Calculated properties

Q: What does DFT (PBE) give for orthorhombic Ir1 Si2 Ti1 (0 1 0) in Pmc21 (t_film = 4.7 Å)?
A: The electron work function is 4.8 eV.

Task: estimate the DFT (PBE) result for cubic Co2 Si1 V1 (1 1 0) in Fm-3m (t_film = 8.0 Å).
Answer: electron work function 4.7 eV

As measured, FeO (NaCl type, Fm-3m) has a work function of 3.85 eV.
Q: What does revPBE give for tetragonal iron(II) oxide (1 0 1) in P42/mmc (t_film = 4.8 Å) (remark: not the ground state)?
A: The electron work function is 4.6 eV.

Q: What does DFT (PBEsol) give for the (110) surface of Li3Au in Fm-3m (8.8 Å film)?
A: The electron work function is 3.2 eV.

Task: estimate the DFT (PBEsol) result for a (101) slab of Fe1 Ni1 (≈10-Å-thick layer, film plane {111} in the underlying cubic frame, outermost Fe exchanged for Mn).
Answer: electron work function 4.9 eV

In experiments on NiSi (Pnma), the work function is 4.84 eV (approximate value).
Task: estimate the DFT (PBEsol) result for MnP-type nickel monosilicide (1 0 0) in Pnma (t_film = 10.2 Å).
Answer: electron work function 4.9 eV

Task: estimate the DFT (PBEsol) result for rhombohedral Al1 O3 V1 (0001) in R-3 (t_film = 9.1 Å).
Answer: electron work function 3.5 eV

Q: What does DFT (LDA) give for a (100) slab of Nb1 O4 Ti1 (t_film ≈ 10 Å, surface ∥ parent {110}_tet)?
A: The electron work function is 5.0 eV.

In the lab, the (110) surface of NiAl (Pm-3m) shows a work function of 4.8 eV (single crystal, (110) face).
Task: estimate the DFT (PBE) result for B2 nickel monoaluminide (1 1 0) in Pm-3m (t_film = 8.2 Å).
Answer: electron work function 4.8 eV

Q: What does DFT (PBEsol) give for a (10-10) slab of nickel ditelluride (film thickness ~10 Å)?
A: The electron work function is 4.8 eV.

Q: What does DFT (r2SCAN) give for the (110) surface of HfPtBi in I4mm (9.7 Å film)?
A: The electron work function is 4.0 eV.

Task: estimate the r2SCAN+rVV10 result for tetragonal C2 Nb1 Si1 Ta2 (1 1 0) in I4mm (t_film = 4.4 Å).
Answer: electron work function 4.4 eV

Task: estimate the DFT (r2SCAN) result for a sheet of ZrTiSe4 in P2/m (4 layers) (remark: doubtful).
Answer: electron work function 5.4 eV

Q: What does DFT (PBE) give for NaCl-type tin arsenide (0 0 1) (t_film = 8.6 Å)?
A: The electron work function is 4.1 eV.

When TiSi2 (Fddd) is measured, the work function is 3.95 eV.
Task: estimate the DFT (PBEsol) result for the (001) surface of C54 TiSi2 in Fddd (10.6 Å film).
Answer: electron work function 3.8 eV

Task: estimate the DFT (PBE) result for a two-dimensional (2D) nanosheet of Janus PtSSe (4-layer) (remark: doubtful).
Answer: electron work function 5.7 eV

Q: What does PBE+D3(BJ) give for a two-dimensional (2D) nanosheet of trigonal La1 Sc1 Te3 in P3m1 (2-layer) (remark: doubtful)?
A: The electron work function is 4.1 eV.

Task: estimate the DFT (PBE) result for hexagonal rubidium graphite (10-10) in P6/mmm (t_film = 12.9 Å).
Answer: electron work function 2.9 eV

Task: estimate the DFT (PBEsol) result for the (101) surface of Zr2Rh in I4/mcm (10.5 Å film).
Answer: electron work function 3.8 eV

Q: What does DFT (PBEsol) give for orthorhombic Cu1 Pt1 Sn2 (0 1 0) in Pnnm (t_film = 10.5 Å)?
A: The electron work function is 4.5 eV.

Q: What does PBE+D3(BJ) give for a sheet of HfSeTe in P3m1 (2 layers) (remark: doubtful)?
A: The electron work function is 4.8 eV.

Q: What does RPBE give for the (11-20) surface of SrPtAs in P63/mmc (6.3 Å film)?
A: The electron work function is 3.2 eV.

Q: What does DFT (PBE) give for trigonal C3 Nb1 Ta2 (10-10) in P-3m1 (t_film = 8.1 Å)?
A: The electron work function is 4.3 eV.

When VO2 (P21/c) is measured, the work function is 4.81 eV.
Task: estimate the DFT (PBE) result for B-phase vanadium dioxide (0 0 1) (t_film = 6.2 Å).
Answer: electron work function 4.4 eV

Task: estimate the DFT (PBE) result for a (10-10) slab of Cr1 Fe2 (≈10-Å-thick layer, film plane {211} in the underlying cubic frame, outermost Fe exchanged for Ru) (remark: doubtful).
Answer: electron work function 4.4 eV

Task: estimate the DFT (PBEsol) result for the (010) surface of TaNbP4 in Cm (4.9 Å film).
Answer: electron work function 4.4 eV

Task: estimate the DFT (LDA) result for rhombohedral As1 Ge1 P1 Zn1 (11-20) in R3m (t_film = 5.9 Å).
Answer: electron work function 5.3 eV

Task: estimate the DFT (PBE) result for orthorhombic Ge2 Hf1 Pt1 (1 0 0) in Pmn21 (t_film = 7.7 Å).
Answer: electron work function 4.4 eV

Q: What does r2SCAN+rVV10 give for the (10-10) surface of TaGeC2 in P63mc (8.4 Å film)?
A: The electron work function is 4.4 eV.

In experiments on NbC (Fm-3m), the work function is 3.8 eV.
Task: estimate the DFT (r2SCAN) result for B1 niobium carbide (1 1 0) (t_film = 9.4 Å).
Answer: electron work function 3.7 eV

Q: What does DFT (PBEsol) give for trigonal Co2 Ni1 Si6 (11-20) in P-3m1 (t_film = 7.5 Å)?
A: The electron work function is 5.1 eV.

When Cd (hexagonal close packed, P63/mmc) is measured, the work function is 4.22 eV.
Task: estimate the PBEsol+SOC result for the (0001) surface of hcp Cd in P63/mmc (5.6 Å film) (remark: doubtful: the k-mesh, or the interpolation on it, may be too coarse).
Answer: electron work function 4.2 eV